tetragonal RuTi2 (P4/mmm, tetragonal) by PET-OMAD-S (machine-learned potential) -> V/N 15 Å³/atom
tetragonal OsLaSi3 (I4mm, tetragonal) by revTPSS -> V/N 18 Å³/atom
orthorhombic silver hexathiohypodiphosphate (Imm2, orthorhombic) by MACE-MPA-0 (machine-learned potential) -> V/N 22 Å³/atom; vs lab value: Ag2PS3 (P212121): volume = 20.21 Å³/atom (diffraction)
monoclinic GaInCdSe2Te2 (C2, monoclinic), -1.2% strain applied along the [001] axis by AM05 -> V/N 31 Å³/atom
Pt2Pd2Mg (Immm) by HSE06 -> V/N 15 Å³/atom
tetragonal FeCeGe3 (I4mm, tetragonal), -1% strain applied along the [001] axis by CHGNet 0.3.0 (machine-learned potential) -> V/N 18 Å³/atom
rhombohedral Cd2RbBO3Cl2 (R32, rhombohedral) by r²SCAN+D4 -> V/N 25 Å³/atom
orthorhombic ordered Si0.5Sn0.5 (Amm2, orthorhombic) by LDA -> V/N 26 Å³/atom
orthorhombic TiNb3CN2 (Immm, orthorhombic) by HSE06 -> V/N 12 Å³/atom
orthorhombic ZnNiGe (Imma, orthorhombic) by PET-OMat-S (machine-learned potential) -> V/N 15 Å³/atom
gallium(III) antimonide, +0.8% (111) biaxial strain by LAK -> V/N 31 Å³/atom
GaSF (R3m), at 6 GPa by CHGNet 0.3.0+D3(BJ) (machine-learned potential) -> V/N 17 Å³/atom
scheelite-type barium tungsten oxide, pressure: 1.5 GPa by WC -> V/N 16 Å³/atom
Ga4AlAs4N (P1) by LDA -> V/N 19 Å³/atom
cubic InCu4Au (F-43m, cubic) by r²SCAN+SOC -> V/N 14 Å³/atom
orthorhombic ordered Cs0.25Rb0.5Li0.25F (Imm2, orthorhombic) by r2SCAN -> V/N 20 Å³/atom
trigonal H2Sb2ZrO6 (P-3m1, trigonal) by rVV10 (remark: doubtful: it relaxed to a cell whose proportions differ from the given one's by over 8%) -> V/N 15 Å³/atom
Ga3NAs2 (I-4m2), +1.5% biaxial strain in the (001) plane by PET-OMat-S (machine-learned potential) -> V/N 19 Å³/atom
rhombohedral ordered CaTe0.25Se0.75 (R-3m, rhombohedral) by LDA -> V/N 26 Å³/atom
tetragonal ordered Li0.5Rb0.5NaS (P4mm, tetragonal) by PBEsol -> V/N 25 Å³/atom
orthorhombic MoTi2 (Cmcm, orthorhombic) by rev-vdW-DF2 -> V/N 16 Å³/atom
CdZn5S5Se (P3m1) by PET-MAD-S 1.6 (machine-learned potential) -> V/N 21 Å³/atom
Hf2PtS5Se (P3m1), +1% uniaxial strain along [1-100] by HSE06+D3(BJ) -> V/N 20 Å³/atom
monoclinic Sn4Ir4CuZn (C2/m, monoclinic) by r2SCAN -> V/N 18 Å³/atom
tetragonal ZnLaGe (P4/nmm, tetragonal) by revTPSS -> V/N 23 Å³/atom
rhombohedral diindium trisulfide (R-3c, rhombohedral) by r2SCAN -> V/N 22 Å³/atom; vs lab value: volume = 21.83 Å³/atom (diffraction)
tetragonal ordered Cd0.8Hg0.2Se0.2Te0.8 (I-4m2, tetragonal) by HISS -> V/N 33 Å³/atom
rhombohedral ordered Mg0.2Hg0.8S0.8Se0.2 (R3m, rhombohedral), -0.8% (0001) biaxial strain by PBEsol+D3(BJ) -> V/N 25 Å³/atom
tetragonal Zr2CP (P4/mmm, tetragonal) by PET-OMAD-S (machine-learned potential) -> V/N 15 Å³/atom
orthorhombic PbHfO4 (Cmmm, orthorhombic) by PET-OMAD-S (machine-learned potential) -> V/N 13 Å³/atom
monoclinic Au2AsPO8 (C2, monoclinic) by PBEsol -> V/N 15 Å³/atom
orthorhombic AlAgB4 (Immm, orthorhombic) by PBEsol+D3 -> V/N 9 Å³/atom